DFT results

Q: What does r²SCAN give for Ca2H3NO6 [P-62m] (remark: without LO-TO splitting)?
A: The highest phonon wavenumber at q = 0 (without LO–TO splitting) is 3832 cm^-1.

Task: estimate the rev-vdW-DF2 result for CdCl2 [#166] (+1.5% shear, axes [1-100] and [0001]) (remark: without LO-TO splitting).
Answer: highest phonon wavenumber at q = 0 (without LO–TO splitting) 224 cm^-1

Q: What does PET-MAD-S 1.6 (machine-learned potential) give for K2PdF4 [#123] (remark: without LO-TO splitting)?
A: The highest phonon wavenumber at q = 0 (without LO–TO splitting) is 524 cm^-1.

Q: What does GGA-PBEsol give for ordered Si0.5Ge0.5 [#186] (remark: without LO-TO splitting)?
A: The highest phonon wavenumber at q = 0 (without LO–TO splitting) is 482 cm^-1.
Experimentally, Si0.5Ge0.5 (diamond-type random alloy, Fd-3m) has a highest zone-centre phonon of 490 cm⁻¹ (film, 300 K, Raman scattering).

Q: What does MACE-MPA-0 (machine-learned potential) give for NbCrAlC [P63mc] (remark: without LO-TO splitting)?
A: The highest phonon wavenumber at q = 0 (without LO–TO splitting) is 539 cm^-1.

Q: What does GGA-PBEsol give for Pd2AgLi [Fm-3m] (on the lattice of Pd2AgCu) (remark: without LO-TO splitting)?
A: The highest phonon wavenumber at q = 0 (without LO–TO splitting) is 347 cm^-1.

Q: What does MACE-MPA-0 (machine-learned potential) give for cubic LaGaO3 (at 6 gigapascals) (remark: without LO-TO splitting)?
A: The highest phonon wavenumber at q = 0 (without LO–TO splitting) is 650 cm^-1.

Q: What does SevenNet-l3i5 (machine-learned potential) give for Pb2YTaS6 [#12] (remark: without LO-TO splitting)?
A: The highest phonon wavenumber at q = 0 (without LO–TO splitting) is 409 cm^-1.